First-principles data

compound & space group & system & theory & remark & highest zone-center phonon frequency [cm-1] & measured \\
\hline
In$_{2}$Ca$_{2}$O$_{5}$ & C2/c, monoclinic & - & SevenNet-l3i5 (machine-learned potential) & without LO-TO splitting & 724 & - \\
TaHfO$_{4}$ & Cmmm, orthorhombic & - & MACE-MPA-0 (machine-learned potential) & without LO-TO splitting & 602 & - \\
ZnTe & F-43m & - & PBEsol & without LO-TO splitting & 182 & highest zone-centre phonon = 176.8 cm⁻¹ (inelastic neutron scattering at room temperature) \\
WZrLi$_{2}$O$_{6}$ & P4/m, tetragonal & - & PBEsol & without LO-TO splitting & 874 & - \\
BiRbO$_{2}$ & R-3m, rhombohedral & - & MACE-MPA-0 (machine-learned potential) & without LO-TO splitting & 358 & - \\
Zn4SbB3O10 & Cm & - & MACE-MPA-0 (machine-learned potential) & without LO-TO splitting & 1325 & - \\
Sn$_{3}$S$_{2}$Se & P-3m1, trigonal & on the lattice of Pb3S2Se & MACE-MPA-0 (machine-learned potential) & without LO-TO splitting & 222 & - \\
NiSi2 & Fm-3m & - & PBEsol & without LO-TO splitting & 330 & - \\
ZnMg$_{2}$PAs & P3m1, trigonal & - & PBE & without LO-TO splitting & 328 & - \\
GeSn5N8 & R-3m & - & PET-MAD-S 1.6 (machine-learned potential) & without LO-TO splitting & 774 & - \\
ZrY$_{2}$O$_{5}$ & Pnma, orthorhombic & - & MACE-MPA-0 (machine-learned potential) & without LO-TO splitting & 742 & - \\
cadmium(II) chloride (CdCl$_{2}$) & R-3m, rhombohedral & - & optB88-vdW & without LO-TO splitting & 225 & - \\